DFT results

Calculations on YMnAlS4 (Imma) with r2SCAN (remark: without LO-TO splitting) yield a highest-frequency Γ mode without LO–TO splitting of 391 cm-1.
With r2SCAN, we obtain for RbMgBO3 (P213) (remark: without LO-TO splitting) a highest-frequency Γ mode without LO–TO splitting of 1336 cm-1.
With r2SCAN+rVV10, we obtain for SnGe2Te3 (Immm) (remark: has imaginary modes; without LO-TO splitting) a highest-frequency Γ mode without LO–TO splitting of 134 cm-1.
Measurements on AgAlO2 (3-layer polytype, R-3m) find a highest zone-centre phonon of 711 cm⁻¹ (powder, Raman). Calculations on AgAlO2 (R3m) with r2SCAN (remark: has imaginary modes; without LO-TO splitting) yield a highest-frequency Γ mode without LO–TO splitting of 680 cm-1.
Calculations on EuCdB5O10 (P21/c) with r2SCAN (remark: without LO-TO splitting) yield a highest-frequency Γ mode without LO–TO splitting of 1437 cm-1.
With r2SCAN, we obtain for Ba5Bi2O10 (Cc) (remark: without LO-TO splitting) a highest-frequency Γ mode without LO–TO splitting of 629 cm-1.
Calculations on Y2ZrS5 (Pnma) with r2SCAN (remark: without LO-TO splitting) yield a highest-frequency Γ mode without LO–TO splitting of 361 cm-1.
Calculations on BaCoOS (Cmcm) with r2SCAN (remark: without LO-TO splitting) yield a highest-frequency Γ mode without LO–TO splitting of 619 cm-1.
Calculations on K3GeO3(NH2) (P-1) with r2SCAN (remark: without LO-TO splitting) yield a highest-frequency Γ mode without LO–TO splitting of 3359 cm-1.
Calculations on huntite-type YSc3(BO3)4 with r2SCAN (remark: without LO-TO splitting) yield a highest-frequency Γ mode without LO–TO splitting of 1288 cm-1.
With r2SCAN, we obtain for Ag2BeSnS4 (I-42m) (remark: without LO-TO splitting) a highest-frequency Γ mode without LO–TO splitting of 540 cm-1.
With r2SCAN, we obtain for Sr2InGaO5 (Cmc21) (remark: without LO-TO splitting) a highest-frequency Γ mode without LO–TO splitting of 659 cm-1.
With r2SCAN, we obtain for K2WO3S (C2/m) (remark: without LO-TO splitting) a highest-frequency Γ mode without LO–TO splitting of 929 cm-1.
In experiments on As2O3 (P21/c), the highest zone-centre phonon is 814 cm⁻¹ (Raman). With r2SCAN+rVV10, we obtain for claudetite (As2O3) (P21/c) (remark: without LO-TO splitting) a highest-frequency Γ mode without LO–TO splitting of 854 cm-1.
Calculations on NaLa2(CO3)3F (P-6m2) with r2SCAN (remark: without LO-TO splitting) yield a highest-frequency Γ mode without LO–TO splitting of 1488 cm-1.
With r2SCAN+rVV10, we obtain for ZrP2Se6 (R3) (remark: without LO-TO splitting) a highest-frequency Γ mode without LO–TO splitting of 498 cm-1.